DFT results

According to DFT-LDA, Zr$_3$Co$_2$Cu [P4/mmm] has a density of electronic states g(E) within roughly 0.2 eV on either side of the Fermi level of 0.987 states/eV per atom.
According to LAK, Sr$_2$LuRuO$_6$ [P4/mmm] (remark: not the ground state) has a density of electronic states g(E) within roughly 0.2 eV on either side of the Fermi level of 0.189 states/eV per atom and a maximum atom-resolved spin moment of 1.942 μ_B. In experiments on Sr2LuRuO6 (P21/c), the ordered moment is 2.1 μB (powder, for Ru, neutron diffraction).
According to hybrid DFT (HSE06), SmLa$_2$O$_4$Cl [P4/mmm] has a density of electronic states g(E) within roughly 0.2 eV on either side of the Fermi level of 0.344 states/eV per atom, a spin polarisation near the Fermi level of 100 % and a maximum atom-resolved spin moment of 4.987 μ_B.
At the DFT (PBEsol) level, L12 VCo$_3$ (+2.4% biaxial strain in the (001) plane, other dimensions held) shows a density of electronic states g(E) within roughly 0.2 eV on either side of the Fermi level of 0.905 states/eV per atom, a ⟨v$_F$⟩ of 2.635 10⁵ m/s, a ΔE vs. the undeformed cell of 22.41 meV/atom and a direction-averaged in-plane stress σ$_{ip}$ (positive for tension) of 13.52 GPa.
At the DFT (r2SCAN) level, Zn2GaAl [C2/m] (-1.2% biaxial strain in the (001) plane) (remark: doubtful: the k-mesh, or the interpolation on it, may be too coarse) shows a density of electronic states g(E) within roughly 0.2 eV on either side of the Fermi level of 0.258 states/eV per atom and a ⟨v$_F$⟩ of 14.90 10⁵ m/s.
According to hybrid DFT (HSE06), MoAg [Pmma] has a density of electronic states g(E) within roughly 0.2 eV on either side of the Fermi level of 0.578 states/eV per atom and a ⟨v$_F$⟩ of 5.576 10⁵ m/s.
At the optB88-vdW level, Mo4TaN4 [I4/m] shows a density of electronic states g(E) within roughly 0.2 eV on either side of the Fermi level of 0.316 states/eV per atom.
According to DFT-LDA, Cr$_3$Ir [Pm$\bar{3}$n] has a density of electronic states g(E) within roughly 0.2 eV on either side of the Fermi level of 1.432 states/eV per atom.